Computed values

According to vdW-DF2, monoclinic CaAs2 (#11) has a cell volume per atom of 25 A^3/atom.
According to DFT-PBEsol, monoclinic InCuY4 (#11) has a cell volume per atom of 26 A^3/atom.
According to MACE-MPA-0 (machine-learned potential), orthorhombic PdV2 (#69) has a cell volume per atom of 14 A^3/atom.
According to SevenNet-0 (machine-learned potential), orthorhombic Ag3MoS4 (#42) has a cell volume per atom of 24 A^3/atom.
At the r2SCAN+SOC level, orthorhombic PdTa3 (#65) shows a cell volume per atom of 17 A^3/atom.
According to DFT-HSE06, rhombohedral YLi2O6I (#148) has a cell volume per atom of 11 A^3/atom.
According to DFT-r2SCAN, monoclinic Mo2Ta4C5 (#5) has a cell volume per atom of 12 A^3/atom.
According to optB88-vdW, tetragonal Na4K2RbCsSe4 (#107) has a cell volume per atom of 30 A^3/atom.
According to MACE-MPA-0 (machine-learned potential), orthorhombic NiEu2BaO5 (#71) has a cell volume per atom of 15 A^3/atom. Experiment gives it a volume of 14.24 Å³/atom (diffraction).
At the DFT-r2SCAN level, monoclinic TiCsTe2 (#15) shows a cell volume per atom of 43 A^3/atom.
At the mBEEF level, triclinic BaAsP2 (#2) shows a cell volume per atom of 27 A^3/atom.
At the DFT (LDA) level, orthorhombic HgCd2S3 (#44) shows a cell volume per atom of 24 A^3/atom.
At the SevenNet-0 (machine-learned potential) level, V5Ru2Fe (I4/mmm) shows a cell volume per atom of 13 A^3/atom.
At the r2SCAN+D3(BJ)-ATM level, rhombohedral La8Sb5S3 (#166) shows a cell volume per atom of 31 A^3/atom.
According to SOGGA, LaAu2ZnAl (F222) has a cell volume per atom of 20 A^3/atom.
At the DFT-PBEsol level, NaBaHgBi (F-43m) shows a cell volume per atom of 32 A^3/atom.